DFT results

[MACE-MPA-0 (machine-learned potential)] Hf6AgBi2 in No. 189: volume = 22.3 Å³/atom
[PET-MAD-S 1.6 (machine-learned potential)] HfWO5 in No. 6: volume = 13.5 Å³/atom
[PBE] HfGeZrTiO8 in No. 3: volume = 12.9 Å³/atom
[SevenNet-l3i5 (machine-learned potential)] TiNiGe in Pnma: volume = 14.0 Å³/atom
[non-SCC DFTB (tight binding)] alpha-quartz silicon dioxide: volume = 12.3 Å³/atom; vs measured: volume = 12.58 Å³/atom (diffraction)
[PET-MAD-S 1.6 (machine-learned potential)] TiCuAl2 in No. 123: volume = 14.4 Å³/atom
[vdW-DF-cx] Ba3CdFe2O6 in No. 12: volume = 15.8 Å³/atom
[PBE+D3] InBiSb6Te12 in No. 6: volume = 33.1 Å³/atom
[rigid-ion Morse (force field)] Cu2O in Pn-3m: volume = 13.0 Å³/atom; vs measured: volume = 12.96 Å³/atom (diffraction)
[r2SCAN] Mg3ZnO4 in No. 221: volume = 9.4 Å³/atom
[PET-MAD-S 1.6 (machine-learned potential)] AgPS3 in C2/m: volume = 22.1 Å³/atom; vs measured: volume = 21.13 Å³/atom (diffraction)
[optB88-vdW] GaAs (gallium(III) arsenide): volume = 24.2 Å³/atom; vs measured: volume = 22.59 Å³/atom (diffraction)
[PET-MAD-S 1.6 (machine-learned potential)] CuAl in No. 166: volume = 13.4 Å³/atom; vs measured: CuAl (C2/m): volume = 14.03 Å³/atom (diffraction)
[LDA] Ni6PSn2 in P-62m: volume = 12.5 Å³/atom
[MACE-MPA-0 (machine-learned potential)] HfZrO4 (hafnium zirconate) in No. 4: volume = 11.5 Å³/atom
[MACE-MPA-0 (machine-learned potential)] Cd2Mg6Hg2S8TeSe in No. 6: volume = 26.0 Å³/atom
[PBE] InBNP in No. 156: volume = 14.1 Å³/atom
[LDA] NaTaS3 in No. 221: volume = 21.4 Å³/atom
[PBE] Hf2Ta2NbCN4 in Cm: volume = 11.4 Å³/atom
[PBEsol] Mg2PtSi in No. 194: volume = 16.7 Å³/atom; vs measured: volume = 16.73 Å³/atom (diffraction)
[MACE-MPA-0+D3(BJ) (machine-learned potential)] HfTiAs2Br2 in Pm: volume = 24.7 Å³/atom
[PBE] InGa2AlSb3As in No. 8: volume = 30.0 Å³/atom
[MACE-MPA-0 (machine-learned potential)] AlAsO4 (aluminium arsenate) in No. 82: volume = 17.6 Å³/atom; vs measured: AlAsO4 (P3121): volume = 13.61 Å³/atom (173 K, diffraction)
[PET-MAD-S 1.6+D3(BJ) (machine-learned potential)] InAlSb2 in P-4m2: volume = 31.6 Å³/atom